formula, symmetry, method, result, experiment
mercury palladium fluoride (Hg₂PdF₄), Immm, HSE06, calculated Eg^dir 2.91 eV, -
strontium yttrium silver sulfide (SrYAgS₃), C2/m, HSE06, calculated Eg^dir 1.83 eV, -
CuCdGaS3, Cm, r2SCAN, calculated Eg^dir 0.54 eV, -
platinum indium sulfide (Pt₂InS₃), R3̄m, r2SCAN, calculated Eg^dir 0.51 eV, -
double perovskite Ba₂ScSbO₆, -, HSE06, calculated Eg^dir 5.51 eV; crystal density 6.47 g cm⁻³; E_compound − E_competing phases -101 meV atom⁻¹, "band gap 4.2 eV (powder, diffuse reflectance); Ba2ScSbO6 (tetragonal): density 6.54 g/cm³"
MoP₂Se₂, P6₃/mmc, HSE06, calculated Eg^dir 1.75 eV, -
SbSBr, C2/m, HSE06+D3, calculated Eg^dir 2.24 eV; crystal density 5.08 g cm⁻³; E_compound − E_competing phases 20 meV atom⁻¹, "SbSBr (Pnma): optical gap 2.2 eV (approximate, light absorption), density 4.94 g/cm³ (298 K, X-ray)"
Zr2RhIrBi2, P-4m2, HSE06, calculated Eg^dir 1.36 eV, -
KNa₂PO₄, P1̄, HSE06, calculated Eg^dir 6.23 eV, -
Ca3Be3W2O12, Ia-3d, HSE06, calculated Eg^dir 4.72 eV; calculated Eg (with SOC) 4.58 eV, -
PbHg2I3Cl3, R3, HSE06, calculated Eg^dir 1.50 eV, -
B3 MgS, -, HSE06, calculated Eg^dir 4.53 eV, -